Calculated properties

Measurements on MnAl2O4 (Fd-3m) find an ordered moment of 3.7 μB (spinel, for Mn, neutron diffraction).
Q: What does PBE give for MnAl2O4 spinel [Fd-3m]?
A: The highest spin magnetic moment among all atomic sites is 4.363 μB.

Task: estimate the HSEsol result for a neutral In-on-Sb antisite in In2AsSb [P3m1] (under +1% of biaxial strain in the (0001) plane, 36-atom cell).
Answer: highest spin magnetic moment among all atomic sites 0.000 μB

Q: What does HSE03 give for the (110) face of cubic europium sulfide [Fm-3m, #225] (12.1 Å film)?
A: The highest spin magnetic moment among all atomic sites is 6.732 μB.

Q: What does PBE give for orthorhombic HfTiV2O8 [Immm, #71]?
A: The highest spin magnetic moment among all atomic sites is 0.998 μB and the energy relative to the composition-weighted average of TiVO4 and HfVO4 in their Cmmm forms is 6.687 meV atom⁻¹.

Q: What does HSE06 give for the (001) surface of VF2 [P42/mnm] (8.1 Å film)?
A: The highest spin magnetic moment among all atomic sites is 2.731 μB.

Q: What does PBEsol+U give for the (10-10) surface of RbFeMo2O8 [P-3m1] (14.6 Å film)?
A: The highest spin magnetic moment among all atomic sites is 4.085 μB.

Task: estimate the PBEsol result for cubic Fe2GaO4 [Fd-3m, #227].
Answer: highest spin magnetic moment among all atomic sites 3.642 μB

Q: What does PBEsol give for Zn substituting for Ga (site 2 of 3) in InGa3O6 [R3] (16.7% Zn)?
A: The highest spin magnetic moment among all atomic sites is 0.124 μB.

Task: estimate the PBEsol result for titanium substituting for indium in cubic CsRbLiInCl6 [F-43m, #216] (1 in 4).
Answer: highest spin magnetic moment among all atomic sites 0.847 μB

Q: What does PBEsol give for hexagonal MnCoP [P-62m, #189]?
A: The highest spin magnetic moment among all atomic sites is 2.606 μB.

When Mn3SnN (Pm-3m) is measured, the ordered moment is 2.5 μB (powder, for Mn, 250 K, neutron diffraction).
Q: What does HSE06 give for Mn3SnN [R-3m]?
A: The highest spin magnetic moment among all atomic sites is 3.308 μB.

Task: estimate the BLYP result for tetragonal manganese chromite [I41md, #109].
Answer: highest spin magnetic moment among all atomic sites 4.316 μB

Q: What does PBEsol give for a neutral tin-site vacancy (site 2 of 3) in monoclinic Sn3GeSi2N8 [Pm, #6] (28-atom cell) (remark: doubtful)?
A: The highest spin magnetic moment among all atomic sites is 0.540 μB.

In experiments on CrF3 (R-3c), the ordered moment is 3 μB (rhombohedral VF3 type, for Cr, neutron diffraction).
Task: estimate the LAK result for CrF3 [R-3c].
Answer: highest spin magnetic moment among all atomic sites 2.851 μB

In experiments on LiCrS2 (P-3m1), the ordered moment is 2.26 μB (powder, for Cr, neutron diffraction).
Task: estimate the r2SCAN result for monoclinic LiCrS2 [C2/m, #12].
Answer: highest spin magnetic moment among all atomic sites 2.742 μB

Q: What does PBEsol give for the (001) face of monoclinic CoIr2 [C2/c, #15] (4.3 Å film) (remark: doubtful)?
A: The highest spin magnetic moment among all atomic sites is 1.510 μB.

Q: What does HSE06 give for a sheet of MgFeClI3?
A: The highest spin magnetic moment among all atomic sites is 3.608 μB.

Task: estimate the r2SCAN0 result for MgCdCr4Se8 [F-43m].
Answer: highest spin magnetic moment among all atomic sites 3.238 μB

Task: estimate the PBE result for a neutral hydrogen interstitial in monoclinic HfZr2TiO8 [Pm, #6] (24-atom cell) (remark: doubtful).
Answer: highest spin magnetic moment among all atomic sites 0.481 μB

Q: What does LDA give for a neutral lithium-site vacancy (6-fold site) in rhombohedral Li4NI [R-3m, #166] (24-atom cell)?
A: The highest spin magnetic moment among all atomic sites is 0.384 μB.

Q: What does HSE06 give for ZnAlCrS4 [Imma]?
A: The highest spin magnetic moment among all atomic sites is 2.829 μB.

Q: What does r2SCAN give for a neutral nitrogen-site vacancy (next to 1 Al and 3 B) in trigonal AlBN2 [P3m1, #156] (under -1% of biaxial strain in the (0001) plane, 36-atom cell)?
A: The highest spin magnetic moment among all atomic sites is 0.127 μB.

Task: estimate the r2SCAN result for the (11-20) surface of O3-type NaCrS2 [R-3m] (7.1 Å film).
Answer: highest spin magnetic moment among all atomic sites 3.117 μB

Q: What does r2SCAN give for a neutral scandium-site vacancy (site 2 of 2) in monoclinic Sc4YN5 [C2/m, #12] (50-atom cell)?
A: The highest spin magnetic moment among all atomic sites is 0.421 μB.

Q: What does PBE+U give for the (100) face of ramsdellite manganese dioxide [Pnma, #62] (18.1 Å film) (remark: not the ground state)?
A: The highest spin magnetic moment among all atomic sites is 3.228 μB.

Q: What does PBEsol give for a neutral Hf vacancy in HfZrO4 [I41/a] (24-atom cell) (remark: doubtful)?
A: The highest spin magnetic moment among all atomic sites is 0.600 μB.

Q: What does PBEsol give for the (110) face of monoclinic Ca2Ti2MnO8 [C2/m, #12] (10.4 Å film)?
A: The highest spin magnetic moment among all atomic sites is 2.347 μB.

Q: What does LAK give for iron substituting for aluminum (site 2 of 4) in trigonal Al4Se3S [P3m1, #156] (1 in 16)?
A: The highest spin magnetic moment among all atomic sites is 3.660 μB.

Measurements on MgCr2O4 (I41/amd) find an ordered moment of 2.08 μB (for Cr, neutron diffraction).
Q: What does revTPSS give for tetragonal magnesium chromite [I41/amd, #141]?
A: The highest spin magnetic moment among all atomic sites is 2.760 μB.

Experimentally, CoAl2O4 (Fd-3m) has an ordered moment of 1.9 μB (spinel, for Co, 3 K, neutron powder diffraction).
Q: What does LDA give for CoAl2O4 [Fd-3m]?
A: The highest spin magnetic moment among all atomic sites is 2.437 μB.

Task: estimate the PBE result for a neutral iron antisite on the magnesium site in trigonal SrMg2FeH8 [P-3m1, #164] (36-atom cell) (remark: doubtful).
Answer: highest spin magnetic moment among all atomic sites 3.212 μB

Q: What does PW91+U give for monoclinic cobalt tantalate [C2/m, #12]?
A: The highest spin magnetic moment among all atomic sites is 2.758 μB.